With DFT-r2SCAN, we obtain for Mn<sub>3</sub>Cr<sub>5</sub>Fe<sub>3</sub>Si<sub>5</sub> (space group R3m, rhombohedral) (-1.5% biaxial strain in the (0001) plane) (remark: doubtful) a volume of 11.6 Å³/atom.
With MACE-MPA-0 (machine-learned potential), we obtain for Sr2Au2PAs (space group P-6m2) (+1.2% uniaxial strain along [11-20]) an energy relative to the unstrained cell of 1.028 meV/atom and a uniaxial stress, positive in tension of 1.128 GPa.
With DFT-r2SCAN, we obtain for Nb<sub>3</sub>ZnIn<sub>2</sub> (space group P4/mmm, tetragonal) a volume of 18.2 Å³/atom.
With DFT-PBEsol, we obtain for ordered Sc<sub>0.25</sub>Ga<sub>0.5</sub>Al<sub>0.25</sub>N (space group I-4, tetragonal) a mean electron effective mass of 0.38 m_e.
With DFT-r2SCAN, we obtain for Nb<sub>2</sub>CSb MAX phase (space group P6<sub>3</sub>/mmc, hexagonal) a formation energy of -0.51 eV/atom.
Calculations on MoCr<sub>2</sub>C (space group Cmcm, orthorhombic) (+0.75% uniaxial strain along [100]) with DFT-PBEsol yield a density of states within about 0.2 eV of the Fermi level of 0.720 states/eV per atom, an energy relative to the unstrained cell of 0.563 meV/atom and a uniaxial stress, positive in tension of 2.615 GPa.
With evGW@r2SCAN, we obtain for hafnium oxide (space group Pa-3, cubic) (on the lattice of PtO2) a calculated smallest direct gap of 7.194 eV and a median energy of the optical transitions of 12.49 eV. In the lab, unstrained HfO2 (monoclinic, P21/c) shows a smallest direct gap of 5.61 eV (powder, 300 K, diffuse reflectance).
With PBEsol+D3(BJ), we obtain for CaK<sub>2</sub>Se<sub>2</sub> (space group P-3m1, trigonal) a mean electron effective mass of 0.24 m_e.
With r2SCAN+D3(BJ), we obtain for C<sub>6</sub>H<sub>4</sub>Br<sub>2</sub>S (space group P2<sub>1</sub>/c, monoclinic) a calculated band gap of 2.78 eV.
Calculations on Ca2BiI (space group R-3m) (on the lattice of Sr2BiI) with DFT (LDA) yield a hole mass (harmonic mean over directions) of 0.361 m_e, a shear modulus (Hill average) of 10.70 GPa, a Young's modulus (Hill average) of 26.61 GPa, an elastic constant C11 of 38.90 GPa and an elastic constant C12 of 10.57 GPa.
Calculations on Co2B (space group I4/mcm) (spins alternating (001) planes) with N12 yield a net magnetic moment of 0.00 μB/atom. As measured, Co2B (I4/mcm) has a saturation moment per atom of 0.507 μB (printed per 3d atom).
With AM05, we obtain for Y3PSb2 (space group P-3m1) (+0.75% biaxial strain in the (0001) plane) a volume of 26.5 Å³/atom.
Calculations on Ba<sub>2</sub>SrY<sub>3</sub>Ag<sub>3</sub>Ga<sub>3</sub> (space group Imm2, orthorhombic) with DFT-r2SCAN yield a volume of 27.4 Å³/atom.
Calculations on Sc<sub>2</sub>CoAs (space group Amm2, orthorhombic) with DFT-HSE06 yield a shear modulus (Hill average) of 72.50 GPa, a Young's modulus (Hill average) of 179.2 GPa, a Poisson's ratio (Hill average) of 0.236, a longitudinal speed of sound in a polycrystal of 6.237 km/s, a transverse speed of sound in a polycrystal of 3.665 km/s and an elastic Debye temperature of 468.5 K.
Calculations on CrWN2 (space group R3m) (spins parallel) with DFT-HSE06 yield a net magnetic moment of 0.63 μB/atom.
With mBEEF, we obtain for Ca4Ti3O10 (space group I4/mmm) a hole mass (harmonic mean over directions) of 1.411 m_e.